When WSnS2Se2 (P3m1) is calculated with rev-vdW-DF2, the computed band gap is 0.00 eV.
We ran MACE-MPA-0 (machine-learned potential) on Mg2TaSb3O12 (Cmm2) and found that its frequency of the lowest Γ-point optical mode (negative values denote imaginary frequencies) is 87.17 cm-1.
When fluorite-type cobalt disilicide (Fm-3m) is calculated with AM05, the DOS near E_F (about ±0.2 eV) is 0.350 states/eV per atom and the Fermi-surface average of v_F is 7.394 10⁵ m/s.
When PdSe2 (Pbca) is measured, the volume is 21.20 Å³/atom (diffraction). When PdSe2 (palladium diselenide) (Pa-3) is calculated with PBE, the average volume per atom is 20.5 A^3/atom.
We ran PBE0 on In2PSb (P-4m2) and found that its computed direct band gap is 0.939 eV.
When the chromium manganese boride Cr2MnB (Pnma) is calculated with PBE, the E_form is -0.18 eV per atom.
When the tantalum niobium nitride TaNb2N3 (P-3m1) is calculated with TPSS, the DOS near E_F (about ±0.2 eV) is 0.443 states/eV per atom.
We ran MACE-MPA-0 (machine-learned potential) on the lead titanium tin oxide Pb2TiSnO6 (P4mm) (-1.2% uniaxial strain along [001]) and found that its ΔE vs. the undeformed cell is 0.290 meV/atom and its σ (uniaxial, tension positive) is -0.608 GPa.